With PBEsol, we obtain for trigonal Al₃As₂Sb (P3m1) a volume of 25.0 Å³ per atom.
Calculations on tetragonal strontium titanium tin oxide Sr₂TiSnO₆ (P4/mmm) (at 8 GPa) with PBE+U yield a volume of 12.5 Å³ per atom.
Calculations on trigonal KAu₃NI (P3m1) with PBEsol yield a volume of 26.8 Å³ per atom.
Calculations on triclinic lanthanum yttrium nitride LaYN₂ (P-1) with WC yield a volume of 16.4 Å³ per atom.
With PET-MAD-S 1.6 (machine-learned potential), we obtain for trigonal AuSbS₂ (P3m1) (at 2 GPa) a volume of 25.0 Å³ per atom.
Calculations on trigonal Co-Pd compound CoPd (P3m1) ((11-20) in-plane biaxial strain of -1%) with SevenNet-0 (machine-learned potential) yield a volume of 13.4 Å³ per atom.
Calculations on monoclinic Fe-Co-Ni compound Fe₄CoNi (Pm) with PET-OMat-S (machine-learned potential) yield a volume of 11.4 Å³ per atom.
Calculations on orthorhombic hafnium zirconium tungsten nitride Hf₂ZrWN₄ (Cmmm) with PBEsol yield a volume of 11.1 Å³ per atom.
As measured, Sn (I41/amd) has a volume of 27.06 Å³/atom (298 K, diffraction). With WC, we obtain for cubic Sn (Pm-3m) a volume of 27.9 Å³ per atom.
Calculations on TlYS2 (R-3m) with PBEsol yield a volume of 25.0 Å³ per atom.
Calculations on InGaN2 (P3m1) (+1.2% uniaxial strain along [0001]) with PET-OMAD-S+D3(BJ) (machine-learned potential) yield a volume of 13.3 Å³ per atom.
With SevenNet-0 (machine-learned potential), we obtain for tetragonal Ti-Ta-Mo-Co compound TiTaMoCo₉ (P4mm) a volume of 11.8 Å³ per atom.